According to DFT-r2SCAN, ZnPbF6 (01-12) (space group R-3) (remark: may be polar) has a surface energy of 1.15 J/m². At the DFT-r2SCAN level, B-ditantalum pentoxide shows a volume of 12.0 Å³ per atom. Measurements on Ta2O5 (Pmmm) find a volume of 12.73 Å³/atom (diffraction). At the DFT-r2SCAN level, MnCaSe2 (space group R-3m) shows a largest atomic moment of 4.49 μB, a magnetisation of 0.00 T and a lead of parallel spins over the best other order of -5 meV per magnetic atom. According to DFT-r2SCAN, Zn3CuRh2 (100) (space group Cmmm) has a work function of 4.58 eV. According to r2SCAN+rVV10, Nb3MoRu (space group I4mm) has a bulk modulus of 231 GPa. At the the relaxation of a second structure type (r2SCAN) level, antifluorite dilithium telluride shows a calculated change of the functional's gap to the rutile form of -0.36 eV and a change of volume to the rutile form of 18.3 %. At the DFT-r2SCAN level, NiTh2Si2 (space group C2/m) shows a volume of 21.5 Å³ per atom. At the DFT-HSE06 level, ScAsO3 (space group Pnma) shows an energy of formation of -2.37 eV per atom. According to r2SCAN+rVV10, 1T-VS2 (space group P-3m1) (remark: the magnetic order is undecided) has a net moment of 0.33 μB per atom. At the DFT-r2SCAN level, corundum-type dithallium trioxide shows a density of 10.52 g/cm³, an energy above competing phases of 23 meV/atom, a cohesive energy of 3.27 eV/atom and a states at Fermi level of 0.05 per eV per atom. When Tl2O3 (Ia-3) is measured, the cohesive energy is 3.12 eV per atom (heats of formation). When Tl2O3 (cubic, Ia-3) is measured, the density is 10.2 g/cm³ (298 K). According to DFT-r2SCAN, Pd4Nb5As4 (space group I4/m) has a density of 9.39 g/cm³, an energy above competing phases of 77 meV/atom, a cohesive energy of 5.19 eV/atom and a states at Fermi level of 0.41 per eV per atom. According to DFT-PBEsol, C54 titanium digermanide has an energy of formation of -0.52 eV per atom. At the DFT-r2SCAN level, the (001) surface of Rb2KZn2F7 (space group I4/mmm) shows an ionization potential of 5.22 eV. At the DFT-HSE06 level, K2SrCd2O4 (space group C2/m) shows a calculated least direct gap of 2.73 eV. At the DFT-HSE06 level, tungsten sulfide selenide (space group P-6m2) shows a calculated band gap of 1.24 eV. As measured, WSeS (P3m1) has an optical gap of 1.89 eV (film, 1 layer, 4 K, reflectance contrast and photoluminescence). According to DFT-HSE06, SrBr2·H2O (space group Pnma) has a calculated band gap of 5.62 eV. At the r2SCAN+U level, RhNi3Li2O8 (space group C2/m) shows an energy of formation of -1.26 eV per atom. At the DFT-HSE06 level, ordered In0.75Al0.25P (space group P-43m) shows a calculated band gap of 2.07 eV. Experimentally, In0.75Al0.25P (alloy, P63mc) has a band gap of 2.05 eV (nanostructure, 300 K, cathodoluminescence). According to diffusion Monte Carlo on cohesion (with LDA's fixed nodes, against r2SCAN), Al4SiC4 (space group P63mc) has a correction by diffusion Monte Carlo to the cohesive energy of -0.01 eV per atom. At the DFT-r2SCAN level, beta-NaFeO2-type cadmium germanium nitride shows an electronic permittivity by r2SCAN of 6.05. According to DFT-r2SCAN, NiTiH3 (space group Cmcm) has a shear modulus of 71 GPa and a Young's modulus of 187 GPa. At the DFT-r2SCAN level, Sr5B4SeO14 (space group P4/mnc) shows a net moment of 0.00 μB per atom. According to derived from diffusion Monte Carlo on cohesion (with LDA's fixed nodes) and from the RPA on formation and cohesion (on r2SCAN's orbitals), lithium perchlorate (space group Pnma) has a shortfall of the RPA's cohesive energy of 0.22 eV per atom. At the DFT-r2SCAN level, Ti2Cr2LaCa3O12 (space group P1) shows a density of 4.85 g/cm³, an energy above competing phases of 7 meV/atom and a cohesive energy of 6.22 eV/atom.